Simulation summary

* ordered Hf0.5Ti0.5O2 (100) surface (C2/m), 15.4 Å thin film: DFT (PBE) ionization potential (IP) 6.03 eV
* ordered Sb2Se1.5S1.5, free-standing 2D crystal: PBEsol+D3(BJ) (remark: doubtful) ionization potential (IP) 5.22 eV
* Ba2ClP (11-20) surface (R-3m), 6.9 Å thin film: DFT (PBE) ionization potential (IP) 2.22 eV
* AgNaO2 (100) surface (C2/m), 5.6 Å thin film: DFT (PBEsol) ionization potential (IP) 5.60 eV
* CuPt-ordered InP0.5As0.5 (11-20) surface, 6.3 Å thin film: revPBE ionization potential (IP) 4.91 eV
* ordered In0.25Ga0.75Se, Hg replacing In (Hg(In)) in a sheet, 1 out of 4: hybrid DFT (HSE06) (remark: doubtful) ionization potential (IP) 6.00 eV
* low cristobalite (silicon(IV) oxide), (100) surface plane, 12.7 Å thin film: PBE0@PBE ionization potential (IP) 8.69 eV; vs expt.: SiO2 (amorphous): ionisation energy = 9.4 eV
* Hg2MgTe3 (100) surface (I-4m2), 4.6 Å thin film: HSE06@PBE ionization potential (IP) 5.70 eV
* ordered GeSe0.5Te0.5 (010) surface (Cm), 12.1 Å thin film: DFT (r2SCAN) ionization potential (IP) 5.00 eV
* ordered In0.5Ga0.25Al0.25Sb (010) surface (Cm), 6.8 Å thin film: DFT (PBE) ionization potential (IP) 4.68 eV
* CdGeSe2 (R3m), free-standing 2D crystal, layer count 1: HSE06@PBE (remark: doubtful) ionization potential (IP) 6.38 eV
* ScInN2 (P4/mmm), (110) surface, 4.6 Å film: DFT (LDA) ionization potential (IP) 4.16 eV
* WSeTe (P63mc), sheet, 2 layers: DFT (r2SCAN) (remark: doubtful) ionization potential (IP) 4.06 eV
* CSnTeZn (11-20) surface (R3m), 3.8 Å thin film: revPBE ionization potential (IP) 4.92 eV
* CsBaI3 (Pnma), (010) surface, 10.5 Å film: DFT (r2SCAN) ionization potential (IP) 6.06 eV
* CCsNS (100) surface (Pnma), 12.3 Å thin film: DFT (PBEsol) ionization potential (IP) 5.57 eV
* Li2ScInO4 (I-4m2), (100) surface, 8.5 Å film: DFT (r2SCAN) ionization potential (IP) 5.45 eV
* ordered Si0.5Ge0.5 (100) surface (Ama2), 7.8-Å-thick slab passivated with hydrogen: DFT (PBEsol) ionization potential (IP) 4.57 eV
* BiSbTe3 (Cm), free-standing 2D crystal, 2-layer: r2SCAN+D4 ionization potential (IP) 4.94 eV
* wurtzite zinc telluride (10-10) surface, 11.3 Å thin film: PBE0@PBE ionization potential (IP) 6.12 eV; vs expt.: ZnTe (cubic): ionisation energy = 5.76 eV (298 K, photoelectric threshold)
* cuprite (red copper oxide), (111) surface plane, 10.0 Å thin film: DFT (PBE) ionization potential (IP) 4.85 eV; vs expt.: ionisation energy = 5.54 eV (cuprite, simple cubic, (111) face, 300 K, photoemission with 6 eV laser light)
* TaVO5 (P21/m), sheet, 2 layers: DFT (PBE) ionization potential (IP) 8.65 eV
* platinum disulphide (P-3m1), free-standing 2D crystal, 3-layer: optB88-vdW ionization potential (IP) 5.66 eV
* BiNaSSe (11-20) surface (R3m), 8.2 Å thin film: PBE+D3(BJ) ionization potential (IP) 4.79 eV
* lithium zinc orthogermanate (010) surface (C2/m), 5.8 Å thin film: DFT (PBEsol) ionization potential (IP) 6.28 eV
* SSeW (R3m), free-standing 2D crystal, 2-layer: MS2 (remark: doubtful) ionization potential (IP) 5.78 eV
* diarsenic triselenide, free-standing 2D crystal: RPBE+D3 ionization potential (IP) 5.07 eV
* ordered Ge0.5Si0.5O2 (001) surface (C2), 6.3 Å thin film: DFT (r2SCAN) ionization potential (IP) 8.35 eV
* K5Cl3Br2 (C2/m), (100) surface, 19.9 Å film: DFT (r2SCAN) ionization potential (IP) 6.56 eV
* thortveitite-type dimagnesium diphosphate (110) surface, 5.0 Å thin film: DFT (PBE) ionization potential (IP) 7.30 eV
* ferroelectric lithium metatantalate (11-20) surface, 7.8 Å thin film: PBE0@PBE ionization potential (IP) 8.58 eV
* InN5Sc2Y2 (110) surface (I4mm), 7.0 Å thin film: DFT (PBE) ionization potential (IP) 3.19 eV